TaMoN2 (#25) | MACE-MPA-0 (machine-learned potential) (remark: without LO-TO splitting) | maximum zone-center phonon frequency (no LO-TO splitting): 568 cm^-1
GaAlO3 (#148), +1.6% biaxial strain in the (0001) plane | GGA-PBE (remark: without LO-TO splitting) | maximum zone-center phonon frequency (no LO-TO splitting): 663 cm^-1
NiAl2 (#71), -2.4% biaxial strain in the (001) plane, other dimensions held | r²SCAN (remark: without LO-TO splitting) | maximum zone-center phonon frequency (no LO-TO splitting): 476 cm^-1
ZrSSe, two-dimensional (2D) nanosheet, +2% biaxial strain in its plane | SevenNet-l3i5+D3(BJ) (machine-learned potential) (remark: without LO-TO splitting) | maximum zone-center phonon frequency (no LO-TO splitting): 327 cm^-1
PdPtGeSi (#6) | SevenNet-0 (machine-learned potential) (remark: without LO-TO splitting) | maximum zone-center phonon frequency (no LO-TO splitting): 327 cm^-1
Ba3ZrPb2O9 (#164) | MACE-MPA-0 (machine-learned potential) (remark: without LO-TO splitting) | maximum zone-center phonon frequency (no LO-TO splitting): 701 cm^-1
ordered Sc0.625In0.375N (#25) | PET-OMat-S (machine-learned potential) (remark: without LO-TO splitting) | maximum zone-center phonon frequency (no LO-TO splitting): 582 cm^-1
ScGaAl2N4 (Pm), +3% biaxial strain in the (010) plane | r²SCAN (remark: without LO-TO splitting) | maximum zone-center phonon frequency (no LO-TO splitting): 706 cm^-1
platinum dialuminide (PtAl2) (#139), -3% biaxial strain in the (001) plane, other dimensions held | PET-OMat-S (machine-learned potential) (remark: without LO-TO splitting) | maximum zone-center phonon frequency (no LO-TO splitting): 446 cm^-1
anatase (titanium dioxide), +2.4% uniaxial strain along [001], other dimensions held | Buckingham (force field) (remark: without LO-TO splitting) | maximum zone-center phonon frequency (no LO-TO splitting): 810 cm^-1 [observed: unstrained TiO2 (anatase, I41/amd): highest zone-centre phonon 639 cm⁻¹ (powder, Raman)]
InAlAsBi (Pmm2) | PET-OMat-S (machine-learned potential) (remark: without LO-TO splitting) | maximum zone-center phonon frequency (no LO-TO splitting): 293 cm^-1
ZrGe3Si2N8 (#6) | MACE-MPA-0 (machine-learned potential) (remark: without LO-TO splitting) | maximum zone-center phonon frequency (no LO-TO splitting): 805 cm^-1